Calculated properties

| formula | symmetry | case | functional | remark | result | experimental value |
|---|---|---|---|---|---|---|
| GeBi₂Te₄ | I4̄m2 | - | SevenNet-l3i5 (machine-learned potential) | - | frequency of the lowest Γ-point optical mode (negative values denote imaginary frequencies) -80.67 cm^-1 | - |
| TaSi₄C₅ | Imm2 | - | MACE-MPA-0 (machine-learned potential) | - | cell volume per atom 11.3 Å³/atom | - |
| ordered Ba₀.₅Sr₀.₅TiO₃ | Fm3̄m | biaxially strained by -2.4% in the (110) plane | CHGNet 0.3.0 (machine-learned potential) | - | strain energy per atom 14.70 meV/atom; mean in-plane stress σ∥ (positive = tensile) -8.006 GPa | - |
| ordered Hf₀.₅Zr₀.₂₅Ti₀.₂₅N | P2/m | biaxially strained by +2% in the (001) plane | PET-OMAD-S (machine-learned potential) | - | cell volume per atom 11.3 Å³/atom | - |
| CsKTe | F4̄3m | same cell size and shape as CsKSe | PBEsol | without LO-TO splitting | highest optical phonon frequency at Γ 118 cm^-1 | - |
| ordered GaP₀.₅As₀.₅ | Pmn2₁ | biaxially strained by +2% in the (001) plane | PET-OMat-S (machine-learned potential) | - | cell volume per atom 22.8 Å³/atom | - |
| In₂AlP₂As | Imm2 | - | r2SCAN | - | heat of formation -0.48 eV/atom | - |
| ordered Sc₀.₅In₀.₅N | P3m1 | biaxially strained by -1.5% in the (0001) plane | PBEsol | - | strain energy per atom 4.673 meV/atom; mean in-plane stress σ∥ (positive = tensile) -3.353 GPa | - |
| GeSi₂N₄ | P2₁/m | +2% biaxial strain in (001), no Poisson relaxation | SevenNet-0 (machine-learned potential) | - | strain energy per atom 12.93 meV/atom; mean in-plane stress σ∥ (positive = tensile) 8.838 GPa | - |
| Sc₆GaTe₂ | P6̄2m | - | LDA | - | calculated electronic band gap 0.00 eV | - |
| ordered In₀.₈Ga₀.₂P | Imm2 | - | PBE | doubtful: it includes the strain energy of another functional's geometry | heat of formation -0.27 eV/atom | - |
| Fe₇Si₄ | P6̄m2 | - | PET-OMat-S (machine-learned potential) | - | elastic tensor component C44 45.47 GPa; νH 0.339; polycrystalline P-wave velocity 6.326 km/s; vt (polycrystal) 3.126 km/s; Debye temperature derived from elastic moduli 458.3 K | - |
| ordered W₀.₅Mo₀.₅Se₀.₅Te₁.₅ | - | isolated sheet | PBEsol | doubtful | conduction band minimum below the vacuum level 3.51 eV | - |
| ScNbO4 | P-4m2 | - | PW91 | doubtful | CBM effective mass 0.63 m_0 | - |
| ordered Ta₀.₂₅Nb₀.₇₅N | Imm2 | - | LDA | doubtful: it includes the strain energy of another functional's geometry | heat of formation -1.56 eV/atom | - |
| Au₄OS | P4̄3m | - | PBEsol | - | compression modulus 101 GPa | - |
| ordered Al₀.₇₅Sc₀.₂₅N | P4̄3m | under uniaxial strain of +0.8% in the [110] direction | PBEsol | - | calculated Eg (direct) 3.547 eV | - |
| V8N5 | Cmmm | - | PET-OMat-S (machine-learned potential) | without LO-TO splitting | highest optical phonon frequency at Γ 698 cm^-1 | - |
| antiperovskite Cr₃GaN | Pm3̄m | +2% biaxial strain in (001), no Poisson relaxation | SCAN | - | density of states within about 0.2 eV of the Fermi energy 0.907 states/eV per atom | - |
| tetragonal hafnia | - | -3% biaxial strain in (001), no Poisson relaxation | PBEsol | without LO-TO splitting | highest optical phonon frequency at Γ 738 cm^-1 | unstrained HfO2 (P21/c): highest zone-centre phonon = 773 cm⁻¹ (Raman scattering) |
| cesium silver antimony iodide (Cs₂AgSbI₆) | P4/mmm | under 6 GPa pressure | PBE | - | calculated electronic band gap 0.00 eV | - |
| InAlBN₃ | P3m1 | - | PBEsol | doubtful | ε(0) 19.4 | - |
| Ni₂InSb | Pmn2₁ | under uniaxial strain of -4.5% in the [001] direction | LDA | - | cell volume per atom 15.5 Å³/atom | - |
| MgGeN2 | P3m1 | - | RPBE | - | elastic tensor component C44 51.59 GPa | - |